epsilon-Ag3Sn (Pmmn)
functional: optB88-vdW
cell volume per atom: 19.6 Å3/atom
observed: volume 18.49 Å³/atom (diffraction)

zircon ThGeO4
functional: MACE-MPA-0 (machine-learned potential)
cell volume per atom: 14.6 Å3/atom
observed: volume 14.24 Å³/atom (diffraction)

TiPtSSe3 (C2/m)
functional: rev-vdW-DF2
cell volume per atom: 21.3 Å3/atom

V2SbTeS (P21/m)
functional: MACE-MPA-0 (machine-learned potential)
remark: doubtful: it relaxed to a cell whose proportions differ from the given one's by over 8%
cell volume per atom: 21.4 Å3/atom

ordered Ga0.25Al0.75N (Cm)
functional: PBEsol
cell volume per atom: 10.7 Å3/atom

CsRbSnI6 (F-43m)
functional: PBEsol
cell volume per atom: 42.4 Å3/atom

Zn4SO3 (P3m1)
functional: PBE
cell volume per atom: 14.1 Å3/atom

BaCuTeF (P4/nmm)
functional: LDA
cell volume per atom: 21.3 Å3/atom